Within HSE06, Cd2SnSiAs4 in I-42m is found to have a modulus of rigidity (Hill average) of 29.87 GPa, a polycrystalline Young's modulus (Hill) of 77.02 GPa, a single-crystal elastic constant C11 of 83.60 GPa, a single-crystal elastic constant C12 of 48.57 GPa, a single-crystal elastic constant C13 of 47.20 GPa and a single-crystal elastic constant C33 of 96.09 GPa.

GaAl2As2Sb in I-4m2, tetragonal was studied in HSE06, where its calculated E_gap equals 1.70 eV.

BiSbO4 in Cm, monoclinic was studied in MACE-MPA-0 (machine-learned potential), where its modulus of rigidity (Hill average) equals 31.57 GPa, its polycrystalline Young's modulus (Hill) equals 84.91 GPa, its Poisson's ratio from the Hill-averaged bulk and shear moduli equals 0.345, its v_L (polycrystal) equals 4.372 km/s, its transverse sound velocity v_t of the polycrystalline aggregate equals 2.128 km/s and its Debye temperature from elastic constants equals 284.4 K.

Pb2Cd2SSe3 in Pm, monoclinic (+1.2% [001]/[010] shear strain) was studied in DD-RSH-CAM, where its calculated E_gap equals 0.97 eV.

In experiments on unstrained AgAlTe2 (I-42d), the volume is 29.31 Å³/atom (diffraction). chalcopyrite AgAlTe2 (+0.8% equibiaxial strain in (110)) was studied in AM05, where its average volume per atom equals 30.5 Å³/atom.

Within r2SCAN, CsRbLu2O4 in P-6m2, hexagonal (remark: without LO-TO splitting) is found to have a top zone-centre optical mode of 492 1/cm.

Within r2SCAN, Sc4HfRu in P4/mmm is found to have an average volume per atom of 21.9 Å³/atom.

Pt3CuAl2 in P3m1 (+3.6% biaxial strain in the (0001) plane, other dimensions held) was studied in PET-MAD-S 1.6 (machine-learned potential), where its E_strain equals 40.32 meV per atom and its average of the two in-plane principal stresses (tension taken as positive) equals 10.85 GPa.

Within PBEsol, Sr4PBiO in I4mm, tetragonal is found to have an effective mass of electrons of 0.23 m₀.

Ba2CuO2I in R-3m, rhombohedral was studied in PBEsol, where its effective mass of electrons equals 0.85 m₀.

Hf4RhAg in P4/mmm, tetragonal was studied in PET-MAD-S 1.6 (machine-learned potential), where its average volume per atom equals 19.6 Å³/atom.

Ba2CuAuO4 in P4/mmm, tetragonal was studied in SevenNet-0 (machine-learned potential), where its compression modulus equals 68 GPa.